Sr(SCN)2 (C2/c): calculated and measured properties

### Volume
| source | value | notes |
|---|---|---|
| r²SCAN | 19.22 Å³/atom | calculated |
| SevenNet-l3i5 (machine-learned potential) | 20.12 Å³/atom | calculated |
| PET-OMat-S (machine-learned potential) | 19.99 Å³/atom | calculated |
| r2SCAN+rVV10 | 18.6 Å³/atom | calculated |
| PET-OMAD-S (machine-learned potential) | 18.62 Å³/atom | calculated |
| PBEsol | 18.56 Å³/atom | calculated |
| PBE | 19.93 Å³/atom | calculated |
| HSE06 | 19.71 Å³/atom | calculated |
| experiment | 19.12 Å³/atom | diffraction |